DFT results

| Formula | Symmetry | System | Theory | Remark | Result | measured |
|---|---|---|---|---|---|---|
| tetragonal In4CuPd3La2 | P-4m2 | - | LDA (VWN) | - | density of states within about 0.2 eV of the Fermi energy 0.697 states/eV per atom | - |
| hexagonal AlFeU | P-62m | - | mBEEF | doubtful | density of states within about 0.2 eV of the Fermi energy 1.575 states/eV per atom; DOS spin polarization near EF 55.40 %; maximum local spin moment 2.004 Bohr magnetons | - |
| monoclinic NiPd2PtGe4 | Pm | - | HSE12s | - | density of states within about 0.2 eV of the Fermi energy 0.223 states/eV per atom | - |
| cubic MnV2Ti | Fm-3m | - | LAK | doubtful: a missing or small moment may come from starting with too little spin, or none | density of states within about 0.2 eV of the Fermi energy 1.484 states/eV per atom; mean Fermi speed 3.219 10⁵ m/s | - |
| tetragonal Pb2PtLa | P4/nmm | - | r²SCAN | - | density of states within about 0.2 eV of the Fermi energy 0.333 states/eV per atom | - |
| cubic GaRhLi2 | F-43m | biaxial ε∥ = -1.2%, (001) plane | N12 | - | density of states within about 0.2 eV of the Fermi energy 0.333 states/eV per atom; mean Fermi speed 7.673 10⁵ m/s; energy relative to the unstrained structure 1.327 meV per atom; mean in-plane stress σ∥ (positive = tensile) -1.133 GPa | - |
| monoclinic NbRb2Br2I4 | C2/m | +0.5% [100] uniaxial strain | PBEsol | - | density of states within about 0.2 eV of the Fermi energy 0.982 states/eV per atom | - |
| rhombohedral GeSi6C3 | R3m | - | vdW-DF | - | density of states within about 0.2 eV of the Fermi energy 0.189 states/eV per atom | - |
| 2H-VS2 | - | under +1.2% shear between [1-100] and [0001] | r2SCAN+rVV10 | - | density of states within about 0.2 eV of the Fermi energy 0.177 states/eV per atom; DOS spin polarization near EF -47.93 %; maximum local spin moment 0.984 Bohr magnetons | - |
| orthorhombic CdAu2GeSe4 | Amm2 | - | PBEsol | - | density of states within about 0.2 eV of the Fermi energy 0.427 states/eV per atom | - |
| tetragonal IrCr5 | P4/mmm | - | PBEsol+SOC | doubtful | density of states within about 0.2 eV of the Fermi energy 0.955 states/eV per atom; maximum local spin moment 1.819 Bohr magnetons; magnitude of the largest atomic orbital magnetic moment 0.100 Bohr magnetons | - |
| NiMoH6 | R-3m | - | HSE06 | - | density of states within about 0.2 eV of the Fermi energy 0.244 states/eV per atom; Hill-averaged shear modulus GH 38.65 GPa; Hill-averaged Young's modulus 107.5 GPa; Poisson's ratio νH in the Hill approximation 0.391; longitudinal sound speed in the polycrystalline material 6.012 km s⁻¹; S-wave velocity of the polycrystalline material 2.547 km s⁻¹ | - |
| hexagonal TaTi2C | P6_3/mmc | under 15 GPa pressure | HSE03 | - | density of states within about 0.2 eV of the Fermi energy 0.661 states/eV per atom | - |
| tetragonal CoCu2Sc | P4/mmm | cell parameters taken from ScIr2Co | vdW-DF2 | - | density of states within about 0.2 eV of the Fermi energy 0.439 states/eV per atom; mean Fermi speed 3.458 10⁵ m/s; maximum local spin moment 0.000 Bohr magnetons | - |
| tetragonal FePd2Ni | P4/mmm | - | HSE03 | - | density of states within about 0.2 eV of the Fermi energy 0.525 states/eV per atom; DOS spin polarization near EF -57.78 %; maximum local spin moment 3.691 Bohr magnetons | - |
| Hf2Zr2N3 | R3m | +1.6% uniaxial strain along [0001] | WC | - | density of states within about 0.2 eV of the Fermi energy 0.628 states/eV per atom | - |
| cubic FeNi | Pm-3m | - | PBEsol | - | density of states within about 0.2 eV of the Fermi energy 1.592 states/eV per atom; mean Fermi speed 2.608 10⁵ m/s; DOS spin polarization near EF -78.36 %; maximum local spin moment 2.736 Bohr magnetons | Fe0.5Ni0.5 (alloy, Fm-3m): ordered moment = 2.54 μB (single crystal, for Fe, 300 K, disordered, neutron scattering) |
| tetragonal Zn2Pt3V | P4/mmm | - | LAK | - | density of states within about 0.2 eV of the Fermi energy 0.502 states/eV per atom | - |
| tetragonal SnAg2Ni5 | I4/mmm | - | PBEsol | - | density of states within about 0.2 eV of the Fermi energy 0.984 states/eV per atom; Hill-averaged shear modulus GH 60.91 GPa; Hill-averaged Young's modulus 163.7 GPa; stiffness matrix element C11 237.9 GPa; stiffness matrix element C12 125.7 GPa; stiffness matrix element C13 160.1 GPa | - |
| cubic Zn3PdBa | Pm-3m | under 4 GPa pressure | r²SCAN | - | density of states within about 0.2 eV of the Fermi energy 0.450 states/eV per atom | - |
| D019 Fe3Ge | P63/mmc | +1.2% uniaxial strain along [0001] | PBEsol | - | density of states within about 0.2 eV of the Fermi energy 0.706 states/eV per atom; DOS spin polarization near EF -25.73 %; maximum local spin moment 2.090 Bohr magnetons; energy relative to the unstrained structure 1.427 meV per atom; uniaxial tensile stress (negative in compression) 3.520 GPa | unstrained Fe3Ge (hexagonal kagome, Mn3Sn type, P63/mmc): ordered moment = 2 μB (for Fe) |
| ZrGa2-type Al2Ti | - | under 3 GPa pressure | r²SCAN | - | density of states within about 0.2 eV of the Fermi energy 0.395 states/eV per atom | - |
| TaVPd | P4mm | at 1.5 GPa | r²SCAN | - | density of states within about 0.2 eV of the Fermi energy 0.866 states/eV per atom | - |
| tetragonal CdAu3 | I4/mmm | -1% [110] uniaxial strain | BEEF-vdW | - | density of states within about 0.2 eV of the Fermi energy 0.295 states/eV per atom; mean Fermi speed 13.45 10⁵ m/s; energy relative to the unstrained structure 0.486 meV per atom; uniaxial tensile stress (negative in compression) -0.761 GPa | - |
| RhIn3 | Cmcm | at 4 GPa | OFR2 | - | density of states within about 0.2 eV of the Fermi energy 0.336 states/eV per atom | - |
| orthorhombic Cu3PtCo3 | Imm2 | - | PBEsol | - | density of states within about 0.2 eV of the Fermi energy 1.005 states/eV per atom; DOS spin polarization near EF -66.69 %; maximum local spin moment 1.622 Bohr magnetons | - |
| orthorhombic Ni4PdPt3 | Pmm2 | - | PBEsol | - | density of states within about 0.2 eV of the Fermi energy 1.589 states/eV per atom; DOS spin polarization near EF -49.34 %; Hill-averaged shear modulus GH 83.66 GPa; Hill-averaged Young's modulus 224.8 GPa; maximum local spin moment 0.762 Bohr magnetons; Poisson's ratio νH in the Hill approximation 0.344 | - |
| Y3Pt2In3 | P-62m | - | GAM | doubtful | density of states within about 0.2 eV of the Fermi energy 0.566 states/eV per atom | - |
| orthorhombic GaInAs2 | Cmmm | - | r²SCAN | - | density of states within about 0.2 eV of the Fermi energy 0.486 states/eV per atom | - |
| Pt | Fm-3m | -3.6% uniaxial strain along [001] | HSE06 | doubtful: the run may have ended in a false, metastable or unconverged electronic or spin state | density of states within about 0.2 eV of the Fermi energy 1.294 states/eV per atom; mean Fermi speed 5.797 10⁵ m/s | - |
| HfZr2STe5 | Cm | -0.5% biaxial strain in the (001) plane | HSE06+D3(BJ) | - | density of states within about 0.2 eV of the Fermi energy 0.118 states/eV per atom | - |
| IrSi2 | C2/m | on the lattice of IrGe2 | PBEsol | - | density of states within about 0.2 eV of the Fermi energy 0.335 states/eV per atom | - |